| crystal | symmetry | case | theory | remark | result | experiment |
|---|---|---|---|---|---|---|
| Ca2Pd3Al4Ge | P-4m2 | Y substituting for Ca, 1 in 8 | GGA-PBEsol | - | substitution energy E<sub>sub</sub> -0.5 eV | - |
| hexagonal zirconium zinc indium carbide Zr<sub>4</sub>ZnInC<sub>2</sub> | P-6m2 | (11-20) face, film thickness 8.3 Å | r²SCAN | - | density of electronic states g(E) within roughly 0.2 eV on either side of the Fermi level 0.656 states/eV per atom | - |
| trigonal ordered InTe<sub>0.125</sub>S<sub>0.25</sub>Se<sub>0.625</sub> | P3m1 | neutral indium vacancy (site 7 of 8), calculated in a cell of 48 atoms | optB88-vdW | - | calculated energy gap between occupied and unoccupied states 0.000 eV | - |
| rhombohedral Rh-In compound Rh<sub>3</sub>In<sub>4</sub> | R-3m | (10-11) face, film thickness 11.5 Å | GGA-PBEsol | - | surface energy per unit area 1.5 J/m² | - |
| rhombohedral sodium lithium thallium chloride Na<sub>2</sub>LiTlCl<sub>6</sub> | R3 | neutral sodium vacancy (site 2 of 2), supercell size: 40 atoms, reference: pure elements | r2SCAN+D3(BJ)-ATM | doubtful: it includes the strain energy of another functional's geometry | formation enthalpy 5.6 eV | - |
| tetragonal Hf-Sn compound Hf<sub>2</sub>Sn | I4/mcm | - | LDA | doubtful: it includes the strain energy of another functional's geometry | enthalpy of formation -0.3 eV/atom | - |
| phi-In<sub>2</sub>Ag | - | hafnium dopant on an indium site, on 1 of 16 sublattice sites | HSE | - | density of electronic states g(E) within roughly 0.4 eV on either side of the Fermi level 0.365 states/eV per atom | - |
| tetragonal Au<sub>5</sub>Ba<sub>2</sub>SbAs<sub>2</sub> | P-4m2 | - | PET-OMat-S (machine-learned potential) | - | bulk modulus 58 GPa | - |
| Fr2Tl3I5 | C2/m | - | HSEsol | - | calculated bandgap 3.5 eV | - |
| rhombohedral Al<sub>4</sub>Ga<sub>3</sub>P<sub>2</sub>As<sub>5</sub> | R3m | neutral aluminum antisite on the gallium site (site 1 of 3), supercell size: 56 atoms, reference: pure elements | LDA | doubtful: it includes the strain energy of another functional's geometry | formation enthalpy -0.4 eV | - |
| tetragonal magnesium lanthanum indium nitride MgLa<sub>2</sub>InN | P4/mmm | iron dopant on a magnesium site, on 1 of 6 sublattice sites | GGA-PBEsol | - | density of electronic states g(E) within roughly 0.4 eV on either side of the Fermi level 0.553 states/eV per atom; spin polarisation of the electronic states near the Fermi level -8.27 %; total magnetic moment per cell 2.422 μ_B; maximum site-projected spin moment 2.232 μ_B | - |
| K2NiF4-type Ca2SiO4 | I4/mmm | (100) surface, 5.3 Å film | PBEsol+D3(BJ) | - | electron affinity χ 1.8 eV | - |
| tetragonal Fe-Co compound Fe<sub>4</sub>Co<sub>3</sub> | I4/mmm | (001) face, film thickness 9.8 Å | GGA-PBEsol | - | density of electronic states g(E) within roughly 0.2 eV on either side of the Fermi level 1.101 states/eV per atom; spin polarisation of the electronic states near the Fermi level -72.58 %; maximum site-projected spin moment 2.953 μ_B | - |
| scheelite-type ScVO4 | I41/a | - | GW (G0W0 from r2SCAN) | - | calculated largest energy gap near the Fermi level 4.266 eV; calculated energy gap between occupied and unoccupied states 4.266 eV | ScVO4 (I41/amd): optical gap = 3.49 eV (77 K, lowest band of the luminescence excitation spectrum) |
| tetragonal Mg-Ni-In compound MgNiIn<sub>5</sub> | P4/mmm | - | GGA-PBEsol | - | density of electronic states g(E) within roughly 0.4 eV on either side of the Fermi level 0.433 states/eV per atom | - |
| A15 SnV<sub>3</sub> | - | molybdenum dopant on a vanadium site, 4.17% Mo doping | BEEF-vdW | - | density of electronic states g(E) within roughly 0.4 eV on either side of the Fermi level 1.369 states/eV per atom | - |
| Ta4CoAl | P4/mcc | (101) surface, 7.8 Å film | HISS | - | vacuum work function 4.4 eV | - |
| cubic Ca-Rh compound Ca<sub>2</sub>Rh | Fm-3m | lead dopant on a rhodium site, on 1 of 16 sublattice sites | SevenNet-l3i5 (machine-learned potential) | - | substitution energy E<sub>sub</sub> -0.3 eV | - |
| Sc6Ge2PTe3 | C2/m | - | GGA-PBEsol | - | elastic Debye temperature θ<sub>D</sub> 358.4 K | - |
| trigonal Mg-Y-Ni-Ga compound MgYNi<sub>2</sub>Ga<sub>2</sub> | P-3m1 | - | GGA-PBEsol | - | density of electronic states g(E) within roughly 0.2 eV on either side of the Fermi level 0.608 states/eV per atom | - |
| tetragonal ordered Ge<sub>0.375</sub>Sn<sub>0.625</sub> | I-42m | - | GGA-PBEsol | - | volume per atom 30 Å3/atom | - |
| monoclinic ordered Hf<sub>0.25</sub>Ti<sub>0.75</sub>N | C2/m | tungsten dopant on a titanium site (site 2 of 3), on 1 of 18 sublattice sites | r2SCAN+D3(BJ)-ATM | - | density of electronic states g(E) within roughly 0.4 eV on either side of the Fermi level 0.388 states/eV per atom | - |
| chalcopyrite CuBSe<sub>2</sub> | I-42d | germanium dopant on a boron site, on 1 of 8 sublattice sites | PBEsol+D3 | doubtful: it includes the strain energy of another functional's geometry | substitution energy E<sub>sub</sub> 1.1 eV | - |
| monoclinic CoLi<sub>2</sub>GeS<sub>4</sub> | Pc | - | r2SCAN+rVV10 | - | maximum site-projected spin moment 2.396 μ_B | - |